Q: What does r²SCAN+rVV10 give for Al2GeTe [I-42d]?
A: The lattice thermal conductivity along the a axis at room temperature from the Boltzmann transport equation with r2SCAN is 23.39 W/m·K, the component of the lattice thermal conductivity tensor along b at room temperature (DFT-r2SCAN, BTE) is 23.39 W/m·K, the lattice thermal conductivity along [001] at room temperature obtained by solving the BTE with r2SCAN force constants is 21.50 W/m·K, the cutoff MFP giving half of the total lattice thermal conductivity at room temperature by the BTE with the r2SCAN meta-GGA is 346.6 nm, the isotopically pure average lattice thermal conductivity at room temperature (r2SCAN, BTE) is 24.00 W/m·K and the τ_4ph⁻¹/τ_tot⁻¹ for heat-carrying modes (r2SCAN-BTE, T = 300 K) is 9.4 %.

Q: What does r2SCAN give for a (210)-oriented RbAu3Ga2 surface [#62]?
A: The E_vac − EF is 3.19 eV.

Task: estimate the Boltzmann equation in r²SCAN result for indium orthoarsenate [#63].
Answer: relative coherence contribution to the lattice thermal conductivity at room temperature (BTE, r2SCAN) 2.39 %, κph anisotropy ratio (max/min, 300 K, r2SCAN-BTE) 1.83, lattice thermal conductivity along the least conductive direction at room temperature (BTE, r2SCAN) 7.16 W/m·K, mean phonon Γ/ω at room temperature (r2SCAN BTE) 1.71 % and orientationally averaged κ_lat at room temperature from r2SCAN 10.0 W/m·K

Task: estimate the r2SCAN result for V2MoOs [#225].
Answer: formation energy from the elements -0.37 eV/atom

Q: What does r2SCAN give for Al6MoO12 [#148]?
A: The modulus of rigidity is 123 GPa and the E-modulus is 314 GPa.

Q: What does r2SCAN give for Y10Ge3Bi3 [#189]?
A: The crystallographic density Dx is 6.63 g/cc, the formation energy with respect to competing phases is 51 meV atom⁻¹, the cohesive energy (E_coh) is 4.59 eV/atom and the DOS at the Fermi level is 0.66 per eV per atom.

Q: What does r2SCAN give for cadmium telluromolybdate [#113]?
A: The atomic volume is 14.2 Å3/atom.
Experimentally, it has a volume of 14.07 Å³/atom (293 K, diffraction).

Q: What does r2SCAN give for V4Ru5Zn [R-3m]?
A: The modulus of rigidity is 112 GPa and the E-modulus is 292 GPa.

Q: What does r²SCAN+rVV10 give for Hf2Sn [#62]?
A: The formation energy from the elements is -0.40 eV/atom.

Task: estimate the HSE06 result for cubic double perovskite Sr2AlSbO6.
Answer: theoretical lowest direct bandgap 4.24 eV, theoretical electronic band gap Eg with SOC included 4.24 eV, crystallographic density Dx 5.97 g/cc and formation energy with respect to competing phases -3 meV atom⁻¹

Q: What does r2SCAN give for a (041)-oriented Th2Cu2Sn surface [#65]?
A: The surface energy per unit area is 1.21 J/m².

Q: What does r2SCAN give for the (110) surface of Zr5Au3 [P4/mmm]?
A: The E_vac − EF is 3.76 eV.

Q: What does r2SCAN give for Sc2Ti2O7 [C2/m]?
A: The ε(0) is 15.1.

Q: What does r²SCAN, with independent particles give for Mg3Ag7Ga2 [#139]?
A: The optical constant k of the film at 193 nm is 1.37 and the film n at 193 nm is 0.90.

Task: estimate the strained cells' levels (r²SCAN, without spin-orbit coupling) result for CuCd2AlTe4 [#121].
Answer: DP constant for holes 1.5 eV

Q: What does Boltzmann equation in r²SCAN+U, with Ca's mass set to 65.4 give for Ca2Ni3O8 [#12] (temperature: 300, mass of: Ca, mass: 65.4)?
A: The interband tunnelling share of the lattice thermal conductivity at room temperature (Boltzmann equation, r²SCAN+U, modified mass for one element) is 1.19 %, the relative contribution of four-phonon processes to the scattering of heat-carrying modes at room temperature, from the r²SCAN+U Boltzmann transport equation with the atomic mass of one element modified is 2.5 %, the phonon mean free path at 50% cumulative lattice thermal conductivity at room temperature (BTE, r2SCAN+U, one element's mass changed) is 70.4 nm, the r²SCAN+U phonon BTE thermal conductivity in the a direction at room temperature with a modified mass for one atomic species is 13.98 W/m·K, the b-axis κL at room temperature (r2SCAN+U, phonon BTE, one element's mass altered) is 17.59 W/m·K and the c-axis lattice thermal conductivity at room temperature from the Boltzmann transport equation in r2SCAN+U with the atomic mass of one element modified is 20.00 W/m·K.

Task: estimate the r2SCAN result for a (103)-oriented GdV2O4 surface [#141].
Answer: surface energy per unit area 1.54 J/m²

Task: estimate the r²SCAN+U result for tetragonal spinel cupric chromite.
Answer: modulus of rigidity 83 GPa and E-modulus 218 GPa

Task: estimate the r²SCAN+rVV10, with independent particles result for Ba4O3 [#166].
Answer: optical constant k of the film at 248 nm 0.75 and film n at 248 nm 1.95

Q: What does r2SCAN give for the (112) surface of SrPd2Zn2 [I4/mmm]?
A: The surface energy per unit area is 0.97 J/m².

Task: estimate the anisotropic Eliashberg theory in r²SCAN result for CdSc8S4 [I4/m].
Answer: anisotropic Migdal–Eliashberg critical temperature Tc (r²SCAN, SOC-corrected where applicable) 0.4 K

Task: estimate the r2SCAN result for MgGe2O5 [#63].
Answer: lattice thermal conductivity along the a axis at room temperature from the Boltzmann transport equation with r2SCAN 6.21 W/m·K, component of the lattice thermal conductivity tensor along b at room temperature (DFT-r2SCAN, BTE) 6.87 W/m·K, lattice thermal conductivity along [001] at room temperature obtained by solving the BTE with r2SCAN force constants 7.02 W/m·K, cutoff MFP giving half of the total lattice thermal conductivity at room temperature by the BTE with the r2SCAN meta-GGA 50.1 nm, isotopically pure average lattice thermal conductivity at room temperature (r2SCAN, BTE) 6.75 W/m·K and τ_4ph⁻¹/τ_tot⁻¹ for heat-carrying modes (r2SCAN-BTE, T = 300 K) 9.4 %

Task: estimate the r2SCAN result for GaSiO3 [I41/a] (no spin).
Answer: crystallographic density Dx 3.08 g/cc and cohesive energy (E_coh) 5.59 eV/atom

Task: estimate the r2SCAN result for Pt2PdSi [#12].
Answer: net spin moment 0.00 μ_B/atom